[MACE-MPA-0 (machine-learned potential)] double perovskite Ba2YNbO6: lowest optical phonon at the zone centre (negative if imaginary) = -93.36 cm⁻¹
[DFT (PBEsol)] layered hexagonal AlN, P63/mmc starting geometry: volume = 9.8 Å³ per atom; vs experimental value: AlN (P63mc): volume 10.43 Å³/atom (diffraction)
[hybrid DFT (HSE06)] TiZr2O6 (space group C222): computed band gap = 5.88 eV
[DFT (PBEsol)] rhombohedral NdOF, -4.5% biaxial strain in (0001), no Poisson relaxation: computed band gap = 0.16 eV
[DFT (r2SCAN)] Ag2CuSn (space group Pmm2), -0.5% uniaxial strain along [001]: density of states within about 0.2 eV of the Fermi level = 0.255 states/eV per atom, energy relative to the unstrained cell = 0.105 meV/atom, uniaxial stress, positive in tension = -0.352 GPa
[hybrid DFT (HSE06)] AgCuTa2O6 (space group R32): computed band gap = 2.10 eV
[DFT (PBEsol)] collapsed tetragonal CaFe2As2 (space group I4/mmm): volume = 15.8 Å³ per atom
[SevenNet-l3i5 (machine-learned potential)] Ni6GaSi (space group P4/mmm), +2% [110] uniaxial strain: energy relative to the unstrained cell = 2.557 meV/atom, uniaxial stress, positive in tension = 3.565 GPa
[PET-OMat-S (machine-learned potential)] NiCu5 (space group P4/mmm), +0.5% [100] uniaxial strain: volume = 11.6 Å³ per atom
[PET-OMat-S (machine-learned potential)] FeCo2Pd (space group P4mm): volume = 12.3 Å³ per atom
[PBE+D3(BJ)] WMoS3Se (space group P3m1), sheared by +4.5% between the [1-100] and [11-20] axes: mean distance to the nearest neighbour = 2.409 Å, shortest distance from Se to its first shell of neighbours = 2.503 Å, longest distance from Se to its first shell of neighbours = 2.535 Å
[DFT (LDA)] VSnS2Se2 (space group P3m1): largest spin moment on one atom = 1.121 μB